{"formula": "monoclinic GaIn3As4", "sg": "Cm", "xc": "DFT (PBE)", "remark": "without LO-TO splitting", "highest Γ-point phonon frequency [1/cm]": 220}
{"formula": "hexagonal-diamond Ge", "case": "uniaxial strain ∥ [11-20]: +2.4%, transverse dimensions constant", "xc": "AM05", "remark": "without LO-TO splitting", "highest Γ-point phonon frequency [1/cm]": 280, "experiment": "unstrained Ge (4-layer polytype, P63/mmc): highest zone-centre phonon = 299 cm⁻¹ (powder, Raman)"}
{"formula": "antifluorite Na2S", "case": "-0.8% biaxial strain parallel to (001)", "xc": "DFT (PBE)", "remark": "without LO-TO splitting", "highest Γ-point phonon frequency [1/cm]": 204}
{"formula": "cubic ZrMg4N4", "sg": "P-43m", "xc": "DFT (PBEsol)", "remark": "without LO-TO splitting", "highest Γ-point phonon frequency [1/cm]": 661}
{"formula": "cubic In3Li", "sg": "Pm-3m", "xc": "PBEsol+D3(BJ)", "remark": "without LO-TO splitting", "highest Γ-point phonon frequency [1/cm]": 255}
{"formula": "1T-NbSe2", "sg": "P-3m1", "case": "-3% biaxial strain in (0001), no Poisson relaxation", "xc": "rev-vdW-DF2", "remark": "without LO-TO splitting", "highest Γ-point phonon frequency [1/cm]": 314}
{"formula": "trigonal SnGe2SeTe2", "sg": "P-3m1", "xc": "PET-OMat-S (machine-learned potential)", "remark": "without LO-TO splitting", "highest Γ-point phonon frequency [1/cm]": 153}
{"formula": "orthorhombic GaB5N3P3", "sg": "Amm2", "xc": "GFN1-xTB (tight binding)", "remark": "doubtful: it relaxed to a cell whose proportions differ from the given one's by over 8%; without LO-TO splitting", "highest Γ-point phonon frequency [1/cm]": 1462}
{"formula": "Zr3Ti2Ge3", "sg": "P63/mcm", "xc": "PET-OMat-S (machine-learned potential)", "remark": "without LO-TO splitting", "highest Γ-point phonon frequency [1/cm]": 304}
{"formula": "orthorhombic Ta2LiRbO6", "sg": "Pmm2", "xc": "DFT (PBEsol)", "remark": "without LO-TO splitting", "highest Γ-point phonon frequency [1/cm]": 843}
{"formula": "HfMoS5", "sg": "I4mm", "xc": "PET-OMat-S (machine-learned potential)", "remark": "without LO-TO splitting", "highest Γ-point phonon frequency [1/cm]": 490}
{"formula": "antifluorite Mg2Ge", "case": "with the lattice vectors of Mg2Si", "xc": "r2SCAN meta-GGA", "remark": "without LO-TO splitting", "highest Γ-point phonon frequency [1/cm]": 269}
{"formula": "cubic ZrSrO3", "sg": "Pm-3m", "xc": "DFT (PBE)", "remark": "without LO-TO splitting", "highest Γ-point phonon frequency [1/cm]": 539}
{"formula": "C15 Au2Na", "xc": "DFT-LDA", "remark": "without LO-TO splitting", "highest Γ-point phonon frequency [1/cm]": 237}
{"formula": "InGa4P4Sb", "sg": "R3m", "xc": "MACE-MPA-0 (machine-learned potential)", "remark": "without LO-TO splitting", "highest Γ-point phonon frequency [1/cm]": 352}
{"formula": "B4 MgO", "xc": "DFT (PBEsol)", "remark": "without LO-TO splitting", "highest Γ-point phonon frequency [1/cm]": 526, "experiment": "MgO (rocksalt, Fm-3m): highest zone-centre phonon = 401 cm⁻¹ (powder, IR absorption)"}
{"formula": "rhombohedral Cu2SeP", "sg": "R-3m", "xc": "MACE-MPA-0 (machine-learned potential)", "remark": "without LO-TO splitting", "highest Γ-point phonon frequency [1/cm]": 177}
{"formula": "L12 Cu3Pd", "sg": "Pm-3m", "xc": "PET-OMAD-S (machine-learned potential)", "remark": "without LO-TO splitting", "highest Γ-point phonon frequency [1/cm]": 244}
{"formula": "wurtzite AlSb", "sg": "P63mc", "case": "-0.75% uniaxial strain along [0001]", "xc": "PET-OMat-S (machine-learned potential)", "remark": "without LO-TO splitting", "highest Γ-point phonon frequency [1/cm]": 313, "experiment": "unstrained AlSb (F-43m): highest zone-centre phonon = 319 cm⁻¹ (infrared reststrahlen reflectivity)"}
{"formula": "rock-salt TiN", "case": "at 12 gigapascals", "xc": "DFT (PBEsol)", "remark": "without LO-TO splitting", "highest Γ-point phonon frequency [1/cm]": 579}
{"formula": "orthorhombic Al2PAs", "sg": "Pmn2_1", "xc": "DFT (PBEsol)", "remark": "without LO-TO splitting", "highest Γ-point phonon frequency [1/cm]": 418}
{"formula": "rhombohedral PbSiC2", "sg": "R3m", "xc": "SevenNet-0 (machine-learned potential)", "remark": "without LO-TO splitting", "highest Γ-point phonon frequency [1/cm]": 694}
{"formula": "rock-salt NaBr", "sg": "Fm-3m", "case": "+2.4% biaxial strain in the (001) plane", "xc": "r²SCAN+rVV10", "remark": "without LO-TO splitting", "highest Γ-point phonon frequency [1/cm]": 147, "experiment": "NaBr (Fm-3m): highest zone-centre phonon = 135 cm⁻¹ (film, far-infrared transmission)"}
{"formula": "tetragonal NiRu", "sg": "P4/mmm", "case": "with the lattice vectors of RuIr", "xc": "DFT (PBEsol)", "remark": "without LO-TO splitting", "highest Γ-point phonon frequency [1/cm]": 142}